First-principles data

At the HSE06 level, Li2CdF6 [Fm-3m, cubic] (remark: doubtful: a missing or small moment may come from starting with too little spin, or none) shows a computed band gap of 0.00 eV.
At the HSE06 level, Sr3BiO [Pm-3m, cubic] shows a formation energy of -1.53 eV/atom.
According to HSE06, Hg4SiGe3Se4 [Cm, monoclinic] has a computed band gap of 0.00 eV.
According to r²SCAN, Si2CGe [I-42d, tetragonal] (-1.5% biaxial strain in the (001) plane) has a lattice constant a of 4.896 Å, a lattice constant c of 9.750 Å, a density of 4.001 g/cm³, a mean distance to the nearest neighbour of 2.037 Å, a shortest distance from Ge to its first shell of neighbours of 2.335 Å and a longest distance from Ge to its first shell of neighbours of 2.335 Å.
At the GGA-PBEsol level, ordered Ba0.25Sr0.75Mg [Im-3m, cubic] shows a longitudinal speed of sound in a polycrystal of 3.506 km/s, a transverse speed of sound in a polycrystal of 1.984 km/s and an elastic Debye temperature of 198.6 K.
At the GGA-PBEsol level, Zn2InGa3O8 [R-3m, rhombohedral] shows a long-wavelength refractive index (mean over directions) of 2.102 and a birefringence (extraordinary less ordinary index) of 0.035.
According to GGA-PBEsol, Co2P2SeS [P21, monoclinic] has a mean electronic relative permittivity of 22.26 and a long-wavelength refractive index (mean over directions) of 4.718.
According to GGA-PBEsol, SbGa3Se4TeS [Cm] (remark: doubtful) has a mean electron effective mass of 0.62 m_e.
At the GGA-PBEsol level, Sc4As3Se [Cmmm, orthorhombic] (remark: without LO-TO splitting) shows a highest zone-center phonon frequency of 272 cm-1.
At the BEEF-vdW level, MoRu4Co [R3] shows a volume of 13.7 Å³/atom.
According to SOGGA, Ni2ZrGe2 [I4/mmm] has a computed band gap of 0.00 eV.
At the GGA-PBEsol level, IrB [Cmcm, orthorhombic] shows a volume of 10.2 Å³/atom.
According to MS2, BaGeSb [P-6m2, hexagonal] has a volume of 32.4 Å³/atom.
According to MS-PBEl, beta-MoGe2 [I4/mmm, tetragonal] (-3.6% uniaxial strain along [100]) has a volume of 14.7 Å³/atom. In the lab, unstrained MoGe2 (Pnma) shows a volume of 15.65 Å³/atom (diffraction).
At the GGA-PBEsol level, V2Pd [P4/nmm] shows a volume of 13.5 Å³/atom.
According to r²SCAN, NaAl2S3I [Cm, monoclinic] (remark: doubtful) has a mean electron effective mass of 0.42 m_e.
At the GGA-PBEsol level, MgZn5S2Te4 [Cm, monoclinic] shows a volume of 25.4 Å³/atom.
At the PET-MAD-S 1.6 (machine-learned potential) level, BaY2ZnSe5 [I4/mcm, tetragonal] shows a bulk modulus of 59 GPa.
According to WC, BeSe [P42/mnm, tetragonal] has a formation energy of -0.76 eV/atom.
At the r²SCAN level, K2NaLiSSe [Pmm2, orthorhombic] shows a lowest optical phonon at the zone centre (negative if imaginary) of 80.70 cm⁻¹, a mean electronic relative permittivity of 3.458 and a long-wavelength refractive index (mean over directions) of 1.860.
According to r²SCAN, SnC [P3m1] (+1.6% biaxial strain in the (0001) plane) has a lowest optical phonon at the zone centre (negative if imaginary) of 38.01 cm⁻¹.
At the HSE06 level, Ni5SiAs [P4/mmm] shows a volume of 11.5 Å³/atom.
At the GGA-PBEsol level, Ru2Ir3Ag [P4/mmm, tetragonal] (remark: without LO-TO splitting) shows a highest zone-center phonon frequency of 256 cm-1.
At the r²SCAN level, Ta4Nb3 [I4/mmm] shows a bulk modulus of 191 GPa.